crystal; symmetry; case; expt.; method; remark; result
HfZr4O10; #87; +1.5% (100) biaxial strain; -; r2SCAN; -; "E(ε) − E(0) 7.673 meV atom⁻¹; average in-plane stress (tensile positive) 7.326 GPa"
TiWAs2; #44; ε_biax = +1% in the (010) plane, all other strains zero; -; optB88-vdW; -; lowest optical-branch frequency at the BZ center (negative for an imaginary mode) 128.5 cm^-1
ScY2AlO6; #187; -; -; MACE-MPA-0 (machine-learned potential); -; "arithmetic mean of the Voigt and Reuss shear moduli 65.62 GPa; modulus of elasticity (Hill average) 171.8 GPa; elastic stiffness coefficient c11 213.2 GPa; elastic stiffness coefficient c12 112.7 GPa; elastic stiffness coefficient c13 117.4 GPa; elastic stiffness coefficient c33 227.2 GPa"
Cd2Zn3S4Se; #160; -; -; PET-OMAD-S (machine-learned potential); -; "elastic stiffness coefficient c44 20.31 GPa; Poisson's ratio (Voigt–Reuss–Hill average) 0.335; longitudinal sound speed in the polycrystalline material 4.532 km s⁻¹; polycrystalline transverse sound velocity 2.260 km s⁻¹; Θ_D (elastic) 269.5 K"
ScBi2GaO6; #148; -2% (0001) biaxial strain; -; PBEsol; -; V/N 12 Å³/atom
W3MoO12; Pmm2; -1.5% uniaxial strain along [010]; -; HSE06; -; calculated direct band gap 1.469 eV
RuCoNiSi6; #44; -; -; LDA; -; heat of formation -0.5 eV atom⁻¹
MoC; #194; external pressure of 10 GPa; -; LDA; -; V/N 10 Å³/atom
WMoN2; #164; same cell size and shape as TaMoN2; -; PBEsol; -; "mean distance to the closest neighbouring atom 2.187 angstrom; W-site bond length averaged over the 6 nearest neighbours 2.184 angstrom"
ScInO3; #155; -4.5% (0001) biaxial strain; -; PBEsol; -; V/N 12 Å³/atom
Hf3VCN3; Amm2; no spin; -; WC; doubtful: it includes the strain energy of another functional's geometry; total energy referenced to the ferromagnetically initialised calculation 7.93 meV per V atom
Ba2BiTaO6; R-3; -; -; r2SCAN+D3(BJ)-ATM; -; heat of formation -2.8 eV atom⁻¹
Pb2SnTiO6; #25; -; -; LAK; -; calculated direct band gap 2.607 eV
fcc Ir; Fm-3m; at 4.5 GPa; Ir (Fm-3m) at ambient pressure: volume 14.15 Å³/atom (diffraction); RPBE; -; V/N 14 Å³/atom
wurtzite CdSe; P63mc; +2% uniaxial strain along [0001], other dimensions held; -; rev-vdW-DF2; without LO-TO splitting; highest optical phonon frequency at Γ 169 cm^-1
Ga2CS; P3m1; +3% biaxial strain in the (0001) plane; -; PET-OMAD-S (machine-learned potential); -; lowest optical-branch frequency at the BZ center (negative for an imaginary mode) 101.5 cm^-1
zinc-blende HfC; -; uniaxially strained by +3% along [001], zero transverse strain; -; PBE; -; "E(ε) − E(0) 7.336 meV atom⁻¹; uniaxial normal stress (compression negative) 5.428 GPa"
GaGeSiO6; #3; ε_biax = +1.5% in the (010) plane, all other strains zero; -; LDA; -; "near-Fermi-level density of states (DOS, window half-width ≈ 0.2 eV) 0.878 states/eV per atom; E(ε) − E(0) 3.185 meV atom⁻¹; average in-plane stress (tensile positive) 2.477 GPa"
Ir4CoCu4Al7; Cmm2; -0.75% biaxial strain in the (100) plane; -; MACE-MPA-0 (machine-learned potential); -; "E(ε) − E(0) 1.606 meV atom⁻¹; average in-plane stress (tensile positive) -2.566 GPa"
BaSrTi2O6; #25; -; -; PBEsol; -; b-axis length 7.860 angstrom
RuCrCN; P63mc; at 7.5 GPa; -; MACE-MPA-0 (machine-learned potential); -; V/N 8 Å³/atom
Ni2CuAg; #38; -; -; PBEsol; -; heat of formation 0.2 eV atom⁻¹
2H-CuInO2; -; -; -; PBE; -; "elastic stiffness coefficient c33 303.3 GPa; elastic stiffness coefficient c44 18.71 GPa; Poisson's ratio (Voigt–Reuss–Hill average) 0.363; longitudinal sound speed in the polycrystalline material 5.236 km s⁻¹; polycrystalline transverse sound velocity 2.430 km s⁻¹; Θ_D (elastic) 336.2 K"
Pb5SnS4Se2; #12; uniaxially strained by +3% along [010]; -; r2SCAN; -; direction-averaged hole mass m_h (harmonic mean) 0.148 m₀
BiScO3; #156; -; -; HSE06; -; calculated direct band gap 2.425 eV
BiInSe2Te; -; sheet, isotropic in-plane strain of -1%; -; PBEsol; doubtful; ionization potential (IP) 5.6 eV
Pb2ZrNbO6; #99; -; -; r2SCAN; -; "near-Fermi-level density of states (DOS, window half-width ≈ 0.2 eV) 0.252 states/eV per atom; total energy with respect to the P4/mmm structure -15.97 meV atom⁻¹"
rock-salt GaN; Fm-3m; -; GaN (wurtzite, P63mc): band gap 3.39 eV (298 K); HSE06; -; calculated band gap 1.9 eV
Mg4HfSiO8; #216; -; -; SCAN; -; heat of formation -3.2 eV atom⁻¹
BaSrHfPbO6; #131; -; -; PBEsol; doubtful; direction-averaged hole mass m_h (harmonic mean) 1.238 m₀
GaInO3; R3m; -; -; PBEsol; doubtful; "orientationally averaged electronic relative permittivity ε_r,∞ 5.839; polarization-averaged long-wavelength refractive index 2.416"
CuZn2As2O8; P-1; +2.25% biaxial strain in the (010) plane; -; PBEsol; -; net spin moment 0.1 μ_B/atom